Calculations on a sheet of TiSnSe4 (P2/m) (2 layers) with r2SCAN yield a work function of 5.86 eV.
With HSE06@PBE, we obtain for a (11-20)-oriented surface of Al2GaAsSb2 (P3m1, no. 156) (film thickness 6.4 Å) an electron affinity (EA) of 4.57 eV.
Calculations on Ir2SbAsS2 (P2_1, no. 4) with PET-OMAD-S+D3(BJ) (machine-learned potential) yield an atomic volume of 16.7 Å³/atom.
With r²SCAN+rVV10, we obtain for neutral Li_i in WNbSe4 (Pmmn, no. 59) (pure-element reservoirs, 24-atom supercell) (remark: doubtful: it includes the strain energy of another functional's geometry) a formation energy E_f of -1.76 eV.
Calculations on a neutral Ti interstitial in Hf3Ti3N4 (R32) (40-atom cell, from the pure elements) with PET-OMAD-S (machine-learned potential) yield a formation energy E_f of 4.97 eV.
Calculations on Ag3PS4 (Pmn21) with HSE06@PBE yield a calculated band gap of 2.24 eV. As measured, it has an optical gap of 2.43 eV (at room temperature, by diffuse reflectance).
With r²SCAN+D3(BJ), we obtain for a (0 0 1)-oriented surface of face-centered cubic Al (film thickness 10.0 Å) a work function of 4.39 eV. Experiment gives the (001) surface of Al (Fm-3m) a work function of 4.41 eV (fcc, (001) face).
With PBE, we obtain for a (11-20)-oriented surface of CSi3 (R3m, no. 160) (film thickness 9.9 Å) a work function of 4.72 eV.